{"compound": "Sc2Ge2Se2S3", "space_group": "#156", "system": "biaxially strained by -0.5% in the (0001) plane", "method": "rVV10", "energy relative to the unstrained cell [meV/atom]": 0.458, "mean in-plane stress, positive in tension [GPa]": -0.597}
{"compound": "AgP2BiSe6", "system": "isolated sheet, biaxial in-plane strain ε = -1.5%", "method": "HSE06@PBE", "calculated smallest direct gap [eV]": 2.553}
{"compound": "Ni4SeTe3", "space_group": "P-3m1", "system": "P-3m1 order with 25% unlike pairs", "method": "AM05", "formation energy [eV/atom]": -0.1}
{"compound": "Ti3C2Si MAX phase", "system": "biaxially strained by +0.8% in the (0001) plane", "experiment": "unstrained Ti3C2Si (P63/mmc): volume = 11.89 Å³/atom (diffraction)", "method": "CHGNet 0.3.0 (machine-learned potential)", "volume [Å³/atom]": 12}
{"compound": "NaLiAs2F12", "space_group": "#166", "method": "r2SCAN meta-GGA", "remark": "doubtful: it includes the strain energy of another functional's geometry", "formation energy [eV/atom]": -2.6}
{"compound": "K2TaAsO6", "space_group": "#225", "method": "MACE-MPA-0 (machine-learned potential)", "formation energy [eV/atom]": -2.1}
{"compound": "HoP", "space_group": "#225", "experiment": "volume = 22.26 Å³/atom (diffraction)", "method": "r2SCAN meta-GGA", "remark": "not the ground state", "volume [Å³/atom]": 22}
{"compound": "NiPd2Zn", "space_group": "#123", "system": "at the lattice parameters of NiCu2Zn", "method": "revPBE", "net magnetic moment [μB/atom]": 0.2}